Computed values

glaserite-type Na₃Fe(PO₄)₂
functional: r2SCAN+U
net magnetization: 0.00 μ_B/atom
experimental value: saturation moment per atom 0.375 μB (powder, in a saturating field, 1.4 K, pulsed-field magnetisation to 50 T)

cesium gold oxide Cs₇Au₅O₂ (space group Immm)
functional: GGA-PBE
density ρ: 6.05 g/cm³
energy above the lowest-energy combination of other phases: -7 meV/atom
cohesion energy: 2.52 eV per atom

sodium lithium tungsten oxide NaLiWO₄ (space group Imma)
functional: GGA-PBE
net magnetization: 0.00 μ_B/atom

calcium iridium zinc arsenide CaIr₄Zn₂As₂ (space group I4/mmm)
functional: r²SCAN
shear modulus G: 70.3 GPa
Young modulus: 183 GPa